Calculated properties

At the the RPA on formation and cohesion (on r²SCAN's orbitals) level, Ni5Si (Cmmm) shows a RPA cohesive energy of 4.52 eV atom⁻¹ and a formation energy in the random phase approximation of -0.226 eV atom⁻¹. According to r²SCAN+rVV10, LiTlCl4 (C2/m) has a bulk modulus B of 19 GPa. According to HSE, anti-Ruddlesden-Popper Ca4P2O has a computed electronic band gap of 2.04 eV. At the r²SCAN level, the (102) surface of Al2SiTe (I-42d) shows a surface energy γ of 0.77 J/m^2. At the r²SCAN level, BaAl2O(BO3)2 (R32) shows a bulk modulus B of 96 GPa. According to r²SCAN, ZnAlON (Pca21) has a bulk modulus B of 177 GPa. According to r²SCAN+rVV10, a (0001)-oriented surface of sulphotsumoite (Bi3Te2S) has a surface energy γ of 0.15 J/m^2. At the AFQMC on cohesion (against r²SCAN) level, LiCaMgSiN3 (C2/m) shows an AFQMC correction to E_coh of -0.03 eV atom⁻¹. At the r²SCAN level, Sb2O5 (C2/c) shows a bulk modulus B of 151 GPa. At the r²SCAN level, Ni4Ta2O9 (Pbcn) shows a cell volume per atom of 10.5 Å³/atom. At the HSE level, Fe4Ti2O9 (P1) shows a computed electronic band gap of 1.10 eV. At the HSE level, Cs2B12I12 (R-3) shows a computed Eg^dir of 2.84 eV. At the HSE level, CrP3O9 (Cc) shows an E_form of -2.29 eV atom⁻¹. According to HSE, cubic SrFeO3 (remark: the magnetic order is undecided) has a total magnetic moment per atom of 0.80 μB per atom. Experimentally, it has a saturation moment per atom of 0.7 μB (in a saturating field, 4 K, pulsed-field magnetization along [111]). At the r²SCAN level, a (100)-oriented surface of Mn2Co3Si (Cmmm) shows a surface energy γ of 2.29 J/m^2. According to r²SCAN+DMFT at 600 K with U = 9.2 eV, SrRuO4 (I4_1/a) (u: 9.2, double counting: following, bands: r2scan, kelvin: 600) has a relative DMFT spectral weight of the magnetic ions at the poorer gap edge (taken as 0 for no gap or a gap set by a wide band) of 43 %.